First-principles data

Cs2Mo3Re3Sb3Se3 (space group P-6, #174) by a learned potential, on slabs that it relaxed and DFT didn't => Wulff-averaged surface energy from slabs optimized by a machine learning interatomic potential without DFT relaxation 0.35 J/m2, surface area share of the dominant form in the equilibrium morphology (slabs relaxed by ML potential, not DFT) 85 %, flatness of the equilibrium crystal shape from slabs relaxed with a machine-learning potential rather than DFT 1, elongation of the Wulff polyhedron based on surface slabs relaxed by a machine-learned force field instead of DFT 4.02, sphericity of the equilibrium crystal shape from slabs relaxed with a machine-learning potential rather than DFT 0.75
Li2HgSn2F12 (space group Cmm2) by r2SCAN+rVV10 => average volume per atom 13.1 Å³/atom
La2O2Te (space group Amm2, #38) by r²SCAN => average volume per atom 24.1 Å³/atom [lab value: La2O2Te (I4/mmm): volume = 22.13 Å³/atom (diffraction)]
HfGeS (space group P4/nmm, #129) by r2SCAN+rVV10 => incompressibility 138 GPa